Simulation summary

compound  symmetry  case  functional  remark  result  experiment
ZrHf₂SiO₈  Cmm2  -  mBJ  -  computed min. direct gap 4.147 eV  -
SiSSe  P2₁/c  [001] axis strained uniaxially by -2%  LC-ωPBE  -  computed min. direct gap 8.907 eV; median energy of optical transitions 13.04 eV  -
Na₂HI  P4/mmm  -  SCAN  -  computed min. direct gap 3.580 eV  -
C₇H₆N₂  P2₁  -  DFT (LDA)  -  computed min. direct gap 3.469 eV  -
In4GaB2P7  Imm2  +2% biaxial strain in the (010) plane  HSE12  -  computed min. direct gap 1.331 eV; median energy of optical transitions 5.198 eV  -
BiYMg₂O₆  R3  -  rSCAN  -  computed min. direct gap 2.481 eV  -
Bi₂Ge₃O₉  P6₃/m  -  hybrid DFT (HSE06)  -  computed min. direct gap 4.486 eV  -
Cd2Zr3O8  C2/m  -  MGGAC  -  computed min. direct gap 4.205 eV  -
AlLiO₂  P6₃/mmc  -  DD-RSH-CAM  -  computed min. direct gap 7.653 eV  -
As3Cl14Br  I4/m  -  hybrid DFT (HSE06)  -  computed min. direct gap 1.752 eV  -
trigonal Ge₂Bi₂Te₅  -  (0001) biaxial strain, ε = -0.8%  PBE0@PBE  -  computed min. direct gap 1.623 eV  -
c-Hf₃N₄  -  [111] axis strained uniaxially by -2.4%  DFT (r2SCAN)  -  computed min. direct gap 1.350 eV  unstrained Hf3N4 (I-43d): band gap 2.05 eV (soft X-ray absorption and emission spectroscopy)
WSe₂  P6̄m2  at p = 8 GPa  DD-r2SCANH  -  computed min. direct gap 2.409 eV  WSe2 (P63/mmc) at ambient pressure: smallest direct gap 1.62 eV (300 K, piezoreflectance)
Zn4AlGaO7  P63/mmc  -  DFT (r2SCAN)  -  computed min. direct gap 1.761 eV  -
AlGaS₂  I4/mcm  -  MN12-SX  -  computed min. direct gap 1.367 eV  -
MgP2O6  P-31m  -  rSCAN  -  computed min. direct gap 7.378 eV  -
cubic WO₃  -  -  DFT (r2SCAN)  -  computed min. direct gap 2.034 eV  WO3 (P21/c): smallest direct gap 3.5 eV (direct optical gap, photoelectrochemical)
MgGa2S4  R3m  -  DFT (r2SCAN)  -  computed min. direct gap 1.257 eV  -
SnGe₂Se₃  P2₁/m  -  TASK  -  computed min. direct gap 0.661 eV  -
Ge₇Si  P4̄m2  under biaxial strain of -2.4% in the (001) plane, other dimensions fixed  DFT (PBEsol)  -  computed min. direct gap 0.501 eV  -
HfZrTiSe6  P312  -  revTPSS  doubtful: the gap is so narrow that the bands may be crossed or inverted  computed min. direct gap 0.691 eV  -
Hf4Te3Se5  Pm  -  hybrid DFT (HSE06)  -  computed min. direct gap 0.728 eV  -
CdCN2  R-3m  +3.6% shear strain between [11-20] and [0001]  HSE12  -  computed min. direct gap 4.055 eV  -
GaLuB₂O₆  R3̄  -  HSE12s  -  computed min. direct gap 7.467 eV; directionally averaged hole effective mass (harmonic mean) 1.895 m₀  -